MnGeO3 [R3c], at 7.5 GPa | PBEsol+U (remark: not the ground state) | atomic volume 9.8 A^3/atom [experiment: MnGeO3 (Pbca) at ambient pressure: volume 12.20 Å³/atom (diffraction)]
WS2, 2D form, +4.8% biaxial strain in its plane | PBE | theoretical E_gap 0.91 eV
SnSi7Ge8 [Cm], -1.2% biaxial strain in the (100) plane | MACE-MPA-0 (machine-learned potential) | elastic strain energy 3.101 meV per atom | average in-plane normal stress (+ tensile, − compressive) -1.881 GPa
GeSi3C3Sn [Cm], +1% uniaxial strain along [100] | PET-MAD-S 1.6+D3(BJ) (machine-learned potential) | elastic strain energy 1.055 meV per atom | applied uniaxial stress (σ > 0 for tension) 2.521 GPa
AuSb4 [C2/c] | PBEsol | atomic volume 26.5 A^3/atom
Li2TaNbO6 [R3] | optB88-vdW | atomic volume 10.8 A^3/atom
WAs2 [C2/m], +3% uniaxial strain along [100], other dimensions held | r²SCAN | DOS near EF (about ±0.2 eV) 0.419 states/eV per atom
Y2InBN4 [Cm] | HSE06@PBE | theoretical smallest direct gap 1.137 eV
YNiC2 [Amm2], -3% biaxial strain in the (001) plane | r²SCAN | atomic volume 11.7 A^3/atom
Na2LiS3 [Amm2], +2% biaxial strain in the (001) plane | RPBE | hole eff. mass (directional harmonic avg.) 0.932 m_e
Sn2Ge3Se5 [C2/m] | rev-vdW-DF2 | atomic volume 25.3 A^3/atom
Ge [P63/mmc] | AM05 | DOS near EF (about ±0.2 eV) 0.454 states/eV per atom